Calculated properties

Formula	Space group	System	Theory	Remark	Volume [Å³ per atom]	experiment
InGaN2	P3m1	-1.5% biaxial strain in the (0001) plane	PET-OMAD-S (machine-learned potential)	-	13.2	-
ordered Hf<sub>0.6</sub>Zr<sub>0.4</sub>N	R-3m, #166	uniaxially strained by -1.5% along [010]	PET-OMat-S (machine-learned potential)	-	11.8	-
TaS4	P4/mcc	-	PET-OMAD-S (machine-learned potential)	-	18.1	-
MnCoSi	Pnma, #62	-	DFT-r2SCAN	-	12.0	volume 12.34 Å³/atom (diffraction)
γ-Si<sub>3</sub>N<sub>4</sub>	-	-	CHGNet 0.3.0 (machine-learned potential)	-	8.4	Si3N4 (P63/m): volume 10.39 Å³/atom (200 K, diffraction)
TiMoN<sub>2</sub>	P-6m2, #187	uniaxially strained by +2.4% along [1-100]	DFT-PBE	-	9.9	-
Ag<sub>3</sub>Ga<sub>3</sub>Sn<sub>2</sub>	Pmm2, #25	-	DFT-PBE	-	20.9	-
ordered Zr<sub>0.75</sub>Ti<sub>0.25</sub>O<sub>2</sub>	Amm2, #38	-	DFT-PBE	-	11.2	-
ordered SnS<sub>1.75</sub>Se<sub>0.25</sub>	Pm, #6	uniaxially strained by -1.5% along [100]	SevenNet-l3i5+D3(BJ) (machine-learned potential)	-	23.2	-
rocksalt InN	-	-	MS2	-	12.5	InN (P63mc): volume 15.39 Å³/atom (diffraction)
YAl<sub>3</sub>In<sub>2</sub>N<sub>6</sub>	P3m1, #156	-	PET-MAD-S 1.6 (machine-learned potential)	-	10.7	-
CuFeTa<sub>2</sub>O<sub>7</sub>	C2, #5	-	DFT-PBEsol	-	12.8	-
SrBeTiPb2	P4/nmm	-0.75% biaxial strain in the (001) plane	DFT-PBE	-	24.5	-
NiBi2	C2/m	-0.8% biaxial strain in the (001) plane	DFT-PBE	-	24.2	-
α-GaAsO4	P3121	+1.5% biaxial strain in the (11-20) plane	DFT-PBE	-	14.9	unstrained GaAsO4 (P3121): volume 13.61 Å³/atom (173 K, diffraction)
Pt<sub>3</sub>S<sub>2</sub>Se<sub>4</sub>	C2/m, #12	-0.8% isotropic strain within the (001) plane	PET-MAD-S 1.6+D3(BJ) (machine-learned potential)	doubtful: it relaxed to a cell whose proportions differ from the given one's by over 8%	20.2	-